DFT-r2SCAN run on Li3Mn2GeAs (space group P4mm) finished: largest site-resolved magnetic moment = 3.94 μ_B, magnetisation μ0M = 0.00 T, energetic preference for ferromagnetism over the lowest-lying alternative ordering = -333.8 meV per magnetic atom
r²SCAN+U run on Rb2CoBr4 (space group P21/m) finished: largest site-resolved magnetic moment = 2.59 μ_B, magnetisation μ0M = 0.00 T, energetic preference for ferromagnetism over the lowest-lying alternative ordering = -1 meV per magnetic atom
r²SCAN+rVV10 run on CdNi(CN)2 (space group Cm) (remark: the magnetic order is undecided) finished: largest site-resolved magnetic moment = 0.35 μ_B, magnetisation μ0M = 0.04 T, spin polarization ratio at the Fermi energy (absolute value) = 12 %, energetic preference for ferromagnetism over the lowest-lying alternative ordering = 2 meV per magnetic atom
r²SCAN+rVV10 run on Cs3FeSe3 (space group C2/m) finished: largest site-resolved magnetic moment = 3.56 μ_B, magnetisation μ0M = 0.00 T, energetic preference for ferromagnetism over the lowest-lying alternative ordering = -152 meV per magnetic atom
DFT-r2SCAN run on Mn3SeS2 (space group Immm) finished: largest site-resolved magnetic moment = 4.32 μ_B, magnetisation μ0M = 0.00 T, energetic preference for ferromagnetism over the lowest-lying alternative ordering = -110 meV per magnetic atom
r²SCAN+rVV10 run on Eu4As2O (space group I4/mmm) finished: largest site-resolved magnetic moment = 6.81 μ_B, magnetisation μ0M = 1.86 T, spin polarization ratio at the Fermi energy (absolute value) = 97 %, energetic preference for ferromagnetism over the lowest-lying alternative ordering = 11 meV per magnetic atom
DFT-r2SCAN run on GdRhBi (space group P-62m) finished: largest site-resolved magnetic moment = 7.08 μ_B, magnetisation μ0M = 1.24 T, spin polarization ratio at the Fermi energy (absolute value) = 8 %, energetic preference for ferromagnetism over the lowest-lying alternative ordering = 1 meV per magnetic atom
DFT-r2SCAN run on KMn2FeS4 (space group P2/c) finished: largest site-resolved magnetic moment = 3.88 μ_B, magnetisation μ0M = 0.00 T, energetic preference for ferromagnetism over the lowest-lying alternative ordering = -471 meV per magnetic atom
DFT-PBE run on EuRh5InAs2 (space group P4/mmm) finished: largest site-resolved magnetic moment = 6.65 μ_B, magnetisation μ0M = 0.00 T, spin polarization ratio at the Fermi energy (absolute value) = 0.0 %, energetic preference for ferromagnetism over the lowest-lying alternative ordering = -2 meV per magnetic atom
r²SCAN+rVV10 run on Li2Mn3Te4 (space group I-42m) (remark: the magnetic order is undecided) finished: largest site-resolved magnetic moment = 4.34 μ_B, magnetisation μ0M = 0.00 T, energetic preference for ferromagnetism over the lowest-lying alternative ordering = -221.9 meV per magnetic atom
r²SCAN+rVV10 run on Li2MnCl4 (space group Cmmm) finished: largest site-resolved magnetic moment = 4.42 μ_B, magnetisation μ0M = 0.00 T, energetic preference for ferromagnetism over the lowest-lying alternative ordering = -3.9 meV per magnetic atom
DFT-r2SCAN run on LiCuCr2S4 (space group Imma) (remark: the magnetic order is undecided) finished: largest site-resolved magnetic moment = 2.81 μ_B, magnetisation μ0M = 0.55 T, energetic preference for ferromagnetism over the lowest-lying alternative ordering = 1 meV per magnetic atom
r²SCAN+rVV10 run on Mn6As2Se3 (space group R3m) finished: largest site-resolved magnetic moment = 4.37 μ_B, magnetisation μ0M = 0.00 T, energetic preference for ferromagnetism over the lowest-lying alternative ordering = -226 meV per magnetic atom
r²SCAN+U run on RbFeF5 (space group P4/m) finished: largest site-resolved magnetic moment = 3.26 μ_B, magnetisation μ0M = 0.00 T, energetic preference for ferromagnetism over the lowest-lying alternative ordering = -93 meV per magnetic atom
DFT-r2SCAN run on EuWO4Cl (space group P-1) (remark: the magnetic order is undecided) finished: largest site-resolved magnetic moment = 5.99 μ_B, magnetisation μ0M = 0.54 T, energetic preference for ferromagnetism over the lowest-lying alternative ordering = 0.0 meV per magnetic atom
DFT-r2SCAN run on V4Co2Ni3Si3 (space group Amm2) finished: largest site-resolved magnetic moment = 1.38 μ_B, magnetisation μ0M = 0.05 T, spin polarization ratio at the Fermi energy (absolute value) = 29 %, energetic preference for ferromagnetism over the lowest-lying alternative ordering = -22 meV per magnetic atom
r²SCAN+rVV10 run on NiCoFe2Se8 (space group P-1) finished: largest site-resolved magnetic moment = 1.23 μ_B, magnetisation μ0M = 0.18 T, spin polarization ratio at the Fermi energy (absolute value) = 98 %, energetic preference for ferromagnetism over the lowest-lying alternative ordering = 33 meV per magnetic atom
r²SCAN+U run on CsTlNiF6 (space group F-43m) finished: largest site-resolved magnetic moment = 1.75 μ_B, magnetisation μ0M = 0.00 T, energetic preference for ferromagnetism over the lowest-lying alternative ordering = -13 meV per magnetic atom
DFT-r2SCAN run on U4FeSi3 (space group Pm) (remark: the magnetic order is undecided) finished: largest site-resolved magnetic moment = 2.41 μ_B, magnetisation μ0M = 0.74 T, spin polarization ratio at the Fermi energy (absolute value) = 47 %
DFT-HSE06 run on double perovskite Sr2MgOsO6 finished: largest site-resolved magnetic moment = 0.87 μ_B, magnetisation μ0M = 0.00 T, energetic preference for ferromagnetism over the lowest-lying alternative ordering = -20 meV per magnetic atom
DFT-r2SCAN run on MnP-type iron(II) sulfide finished: largest site-resolved magnetic moment = 3.18 μ_B, magnetisation μ0M = 0.00 T, spin polarization ratio at the Fermi energy (absolute value) = 0.0 %, energetic preference for ferromagnetism over the lowest-lying alternative ordering = -184 meV per magnetic atom; vs lab value: FeS (hexagonal): ordered moment 4 μB (for Fe, neutron diffraction)
DFT-r2SCAN run on Sr2CrReO6 (space group Fm-3m) finished: largest site-resolved magnetic moment = 2.19 μ_B, magnetisation μ0M = 0.10 T, spin polarization ratio at the Fermi energy (absolute value) = 100 %; vs lab value: Sr2CrReO6 (Fm-3m): saturation moment per atom 0.129 μB (film, magnetometry)
DFT-PBE run on MnCoRhSi (space group F-43m) finished: largest site-resolved magnetic moment = 3.27 μ_B, magnetisation μ0M = 1.18 T, spin polarization ratio at the Fermi energy (absolute value) = 100 %, energetic preference for ferromagnetism over the lowest-lying alternative ordering = 100 meV per magnetic atom
r²SCAN+U run on CaNiPd3O8 (space group R-3m) finished: largest site-resolved magnetic moment = 1.72 μ_B, magnetisation μ0M = 0.00 T, energetic preference for ferromagnetism over the lowest-lying alternative ordering = -2 meV per magnetic atom
DFT-r2SCAN run on TiFe2Zn (space group I4/mmm) finished: largest site-resolved magnetic moment = 2.57 μ_B, magnetisation μ0M = 0.84 T, spin polarization ratio at the Fermi energy (absolute value) = 64 %, energetic preference for ferromagnetism over the lowest-lying alternative ordering = 90.8 meV per magnetic atom
DFT-PBE run on BaCaGd2O5 (space group Cmcm) finished: largest site-resolved magnetic moment = 6.76 μ_B, magnetisation μ0M = 0.00 T, energetic preference for ferromagnetism over the lowest-lying alternative ordering = -5 meV per magnetic atom
r²SCAN+U run on Fe3TiO6 (space group P1) finished: largest site-resolved magnetic moment = 3.94 μ_B, magnetisation μ0M = 0.68 T, energetic preference for ferromagnetism over the lowest-lying alternative ordering = -78 meV per magnetic atom
DFT-r2SCAN run on KPdF3 (space group Fd-3m) finished: largest site-resolved magnetic moment = 1.39 μ_B, magnetisation μ0M = 0.00 T, energetic preference for ferromagnetism over the lowest-lying alternative ordering = -40.8 meV per magnetic atom
DFT-r2SCAN run on SrNbS2 (space group R-3m) finished: largest site-resolved magnetic moment = 1.85 μ_B, magnetisation μ0M = 0.39 T
DFT-HSE06 run on RbCrCl3 (space group Cmcm) finished: largest site-resolved magnetic moment = 3.44 μ_B, magnetisation μ0M = 0.00 T, energetic preference for ferromagnetism over the lowest-lying alternative ordering = -53 meV per magnetic atom
DFT-PBE run on CrHS2 (space group R3m) finished: largest site-resolved magnetic moment = 2.58 μ_B, magnetisation μ0M = 0.00 T, energetic preference for ferromagnetism over the lowest-lying alternative ordering = -7 meV per magnetic atom
DFT-r2SCAN run on ScReMn (space group Imma) finished: largest site-resolved magnetic moment = 2.78 μ_B, magnetisation μ0M = 0.00 T, spin polarization ratio at the Fermi energy (absolute value) = 0.0 %, energetic preference for ferromagnetism over the lowest-lying alternative ordering = -163 meV per magnetic atom